We ran DFT (r2SCAN) on Pd6Sn2As in P-62m and found that its modulus of rigidity is 33.5 GPa and its Young's modulus of elasticity is 93 GPa. When ZnFe3O6 in P1, no. 1 is calculated with r²SCAN+U, the largest atomic magnetic moment is 3.89 μ_B, the saturation magnetic polarisation Js is 0.46 T and the energy of the lowest non-ferromagnetic order relative to the ferromagnetic state is -122 meV per magnetic atom. When CeRuCuP2 in P4/nmm, no. 129 is calculated with DFT (r2SCAN), the E_form is -1.0 eV/atom. When Mg2MnO3 in Cmc21, no. 36 is calculated with r²SCAN+U, the total magnetic moment per atom is 0.0 μ_B/atom. When CaFe2O4 in R3m, no. 160 is calculated with r²SCAN+U, the atomic volume is 12 Å³ per atom. When Rb2Hg2Te3 in I4/mmm (no spin) is calculated with HSEsol, the E_form is -0.5 eV/atom. We ran DFT (r2SCAN) on Li3BN2 in P-3m1 and found that its ρ is 1.38 g/cc and its E_coh per atom is 4.22 eV/atom. Experiment gives Li3BN2 (α, tetragonal, P42212) a density of 1.75 g/cm³ (experimental density). When CrSbSe in P213, no. 198 is calculated with DFT (PBE), the total magnetic moment per atom is 1.0 μ_B/atom. When Y2PI in P63/mmc, no. 194 (no spin) is calculated with DFT (r2SCAN), the bulk modulus B0 is 56 GPa. When LuIr3 in Pm-3m is calculated with DFT (PBE), the modulus of rigidity is 104 GPa and the Young's modulus of elasticity is 269 GPa. We ran r²SCAN+rVV10 on K2NiCl6 in R-3m and found that its total magnetic moment per atom is 0.0 μ_B/atom. We ran DFT (r2SCAN) on GdTiSi in P4/nmm and found that its largest atomic magnetic moment is 7.30 μ_B, its saturation magnetic polarisation Js is 1.62 T, its absolute DOS spin polarization at EF is 31 % and its energy of the lowest non-ferromagnetic order relative to the ferromagnetic state is 1 meV per magnetic atom. We ran DFT (PBE) on FeCoSi in Pnma, no. 62 and found that its largest atomic magnetic moment is 1.91 μ_B, its saturation magnetic polarisation Js is 0.84 T, its absolute DOS spin polarization at EF is 47 % and its energy of the lowest non-ferromagnetic order relative to the ferromagnetic state is 17 meV per magnetic atom. When KHf2Se6 in Immm, no. 71 is calculated with r²SCAN+rVV10, the E_form is -1.3 eV/atom. We ran DFT (r2SCAN) on MgMnVTe3 in Pmmn and found that its total magnetic moment per atom is 0.0 μ_B/atom. We ran DFT (r2SCAN) on Cs3CuF5 in C2/c, no. 15 and found that its ρ is 4.35 g/cc, its energy relative to the most stable decomposition products is 122 meV atom⁻¹ and its E_coh per atom is 3.64 eV/atom. We ran a study of an altermagnet's splitting in HSE06 (with r²SCAN+U's k-mesh correction) on MnSbO2F in Cc, no. 9 and found that its average altermagnetic splitting ⟨ΔE⟩ from HSE06 is 0.027 eV. When Mn3P in I-4, no. 82 is calculated with DFT (r2SCAN), the largest atomic magnetic moment is 3.55 μ_B, the saturation magnetic polarisation Js is 0.00 T, the absolute DOS spin polarization at EF is 0.0 % and the energy of the lowest non-ferromagnetic order relative to the ferromagnetic state is -45 meV per magnetic atom. When HfIrGe in Pnma is calculated with DFT (r2SCAN), the computed Eg is 0.0 eV. Measurements on it find a band gap of 0 eV (a metal, no gap). When AgGaO2 in I-42d, no. 122 is calculated with hybrid DFT (HSE06), the E_form is -1.2 eV/atom. When Ca2CuO2Cl2 in I4/mmm, no. 139 is calculated with DFT (r2SCAN), the ρ is 3.63 g/cc, the energy relative to the most stable decomposition products is -2 meV atom⁻¹ and the E_coh per atom is 4.67 eV/atom. When Ba3USb3 in R3c, no. 161 is calculated with DFT (PBE), the largest atomic magnetic moment is 2.64 μ_B, the saturation magnetic polarisation Js is 0.00 T, the absolute DOS spin polarization at EF is 0.0 % and the energy of the lowest non-ferromagnetic order relative to the ferromagnetic state is -30 meV per magnetic atom. When TlAlSi2Te6 in P1, no. 1 is calculated with hybrid DFT (HSE06), the computed direct gap Eg^dir is 2.25 eV. We ran DFT (PBE) on NaBeWN3 in Cmcm, no. 63 and found that its total magnetic moment per atom is 0.0 μ_B/atom.